Experimentally, Ca(In0.5Nb0.5)O3 (alloy, perovskite) has a static permittivity of 30 (ceramic, microwave frequency). According to r2SCAN+D3, double perovskite NbInCa2O6 has a total (electronic + ionic) dielectric constant of 25.5.
When Rb3Ti3O20P5 (Pca21) is measured, the band gap is 3.54 eV (orthorhombic, UV-Vis diffuse reflectance). According to HSE06+D3, Rb3Ti3O20P5 (Pca21, #29) has a calculated band gap of 4.50 eV.
When GaYBa2Te5 (Cmc21) is measured, the volume is 34.73 Å³/atom (153 K, diffraction). According to DFT (LDA), GaYBa2Te5 (Cmc21, #36) has a volume of 33.0 Å3/atom.
Experiment gives MgSiP2 (I-42d) a band gap of 2.34 eV (chalcopyrite, UV-vis-NIR transmittance). According to r2SCAN0, chalcopyrite MgSiP2 (I-42d, #122) (r2SCAN-optimized structure) has a calculated smallest direct gap of 2.82 eV.
According to revPBE, Cr2GaC (P63/mmc) (remark: in its own antiferromagnetic order) has a magnetic moment of 0.00 μB/atom.
Experimentally, Bi2SrO6 (P-31m) has an optical gap of 1.93 eV (diffuse reflectance). At the HSEsol level, Bi2SrO6 (P-31m, #162) shows a calculated band gap of 3.00 eV.
At the r2SCAN+D3 level, PbFeO(BO3) (Pnma) shows an isotropic modulus of rigidity of 36.3 GPa, a Young's modulus of a randomly oriented polycrystal of 93.4 GPa, a ν_iso of 0.286, an elastic stiffness coefficient c11 of 66.9 GPa, an elastic stiffness coefficient c12 of 40.2 GPa and an elastic stiffness coefficient c13 of 76.0 GPa.
At the r2SCAN+rVV10 level, NaYbP2S6 (P-1) shows a cohesive energy E_coh of 3.88 eV/atom.
According to r2SCAN+rVV10, CsCl-type MgLa has a cohesive energy E_coh of 3.14 eV/atom.
According to PBE0, AgPdI3O9 (P-1, #2) has an a-axis lattice constant of 7.577 Å, a b of 8.346 Å, a c of 8.422 Å, a unit cell angle ∠(b, c) of 63.82 °, a unit cell parameter beta of 78.13 ° and a unit cell angle ∠(a, b) of 83.54 °.
In the lab, MnSe2 (Pa-3) shows a formation enthalpy of -180.5 kJ/mol (298 K). At the MS2 level, pyrite-type MnSe2 shows an E_form of -0.46 eV/atom.
Experimentally, Ti2Sm2O5S2 (I4/mmm) has a band gap of 2.1 eV. At the vdW-DF-cx level, Ti2Sm2O5S2 (I4/mmm, #139) (remark: 4f levels left out) shows a calculated band gap of 0.78 eV.
Measurements on WSe2 (P63/mmc) find a formation enthalpy of -0.6402 eV/atom (298 K). According to DFT (r2SCAN), 2H-WSe2 (P63/mmc, #194) has an E_form of -0.61 eV/atom.
In the lab, SnMnPd2 (Fm-3m) shows an ordered moment of 4.2 μB (for Mn). At the RPBE level, Heusler SnMnPd2 shows a spin moment at the Mn site of 4.05 Bohr magnetons.
In the lab, Y2O3 (Ia-3) shows a formation enthalpy of -1905.3 kJ/mol (298 K). According to PBE0, cubic Y2O3 (Ia-3) has an E_form of -3.74 eV/atom.
When PtPr (Cmcm) is measured, the formation enthalpy is -206.9 kJ/mol (298 K, high temperature calorimetry). At the SCAN level, PtPr (Pnma, #62) shows an E_form of -1.33 eV/atom.
At the vdW-DF3-opt2 level, L10 IrNb shows an E_form of -0.55 eV/atom.
When MoMgO4 (C2/m) is measured, the volume is 13.23 Å³/atom (293 K, diffraction). At the r2SCAN0 level, wolframite-type MoMgO4 (P2/c, #13) shows a volume of 10.7 Å3/atom.
In the lab, TiBr4 (Pa-3) shows a formation enthalpy of -616.7 kJ/mol, or -1.278 eV/atom (298 K). According to optB88-vdW, cubic TiBr4 has an E_form of -1.22 eV/atom.
Measurements on SnS (Pnma) find a volume of 24.19 Å³/atom (diffraction). According to AM05, α-SnS (Pnma, #62) has a volume of 23.8 Å3/atom.
According to LAK, FeB-type YNi (Pnma) has an E_form of -0.26 eV/atom.
Experiment gives KTaO3 (Pm-3m) a formation enthalpy of -1408 kJ/mol (perovskite, powder, calorimetry). At the PBE0 level, KTaO3 (Pm-3m) shows an E_form of -2.76 eV/atom.
Experimentally, HoPO4 (I41/amd) has a = 6.882, c = 6.025 Å (tetragonal). At the r2SCANh level, HoPO4 (I41/amd, #141) shows an a-axis lattice constant of 6.847 Å and a c of 5.983 Å.
According to hybrid DFT (HSE06), monoclinic WO2 (P21/c) has a calculated band gap of 0.00 eV.
At the r2SCAN+rVV10 level, double perovskite EuBa2SbO6 shows a cohesive energy E_coh of 5.50 eV/atom.
Experimentally, Bi2S3 (Pnma) has a bulk modulus of 36.6 GPa (pressure-volume equation of state). At the r2SCAN+rVV10, under hydrostatic pressure level, orthorhombic Bi2S3 shows an incompressibility of 34 GPa.
Measurements on NbC (Fm-3m) find a Debye temperature of 761 K (calorimetric, per gram-atom basis, average or preferred value, low-temperature heat capacity). According to optB88-vdW, B1 NbC has a P-wave velocity of 8.62 km/s, a transverse sound speed c_T of 5.14 km/s and a Debye temperature T_D of 750 K.
At the hybrid DFT (HSE06) level, V4Ba3O13 (C2/c, #15) (remark: of the electrons alone, at long wavelengths) shows a real part of the refractive index of 1.77 and a refractive index anisotropy (Δn) of 0.0423.
When Cu2CaBa2Tl2O8 (I4/mmm) is measured, the volume is 14.52 Å³/atom (diffraction). At the SCAN level, Tl-2212 (Cu2CaBa2Tl2O8) shows a volume of 14.7 Å3/atom.
In the lab, MoVO5 (P4/n) shows a band gap of 1.6 eV (photoacoustic spectroscopy). According to AM05, MoVO5 (P4/n, #85) has a calculated band gap of 0.45 eV.
In the lab, Cu3Bi6S10I (Pnma) shows a = 17.476, b = 4.008, c = 27.391 Å (296 K, diffraction, on the paper's own axes). According to r2SCAN0, Cu3Bi6S10I (Pnma, #62) has an a-axis lattice constant of 17.593 Å, a b of 3.991 Å and a c of 27.482 Å.
As measured, InLi (Fd-3m) has a volume of 19.53 Å³/atom (diffraction). According to AM05, InLi (Fd-3m, #227) has a volume of 19.6 Å3/atom.